Simulation summary

We ran PET-OMAD-S+D3(BJ) (machine-learned potential) on gallium(III) antimonide (-1.6% uniaxial deformation along [001]) (remark: without LO-TO splitting) and found that its top zone-centre optical mode is 227 cm-1. When GaSb (F-43m) is measured, the highest zone-centre phonon is 226 cm⁻¹ (by Raman scattering, on a bulk sample).
When SnGe4S2Se3 in R3m is calculated with GGA-PBE (remark: without LO-TO splitting), the top zone-centre optical mode is 246 cm-1.
When orthorhombic antimonyl bromide in Pnma, No. 62 is calculated with PBE+D3(BJ) (remark: without LO-TO splitting), the top zone-centre optical mode is 524 cm-1.
We ran GFN1-xTB (tight binding) on orthorhombic Ga4PAs3 in Amm2, No. 38 (-1.5% (001) biaxial strain) (remark: without LO-TO splitting) and found that its top zone-centre optical mode is 300 cm-1.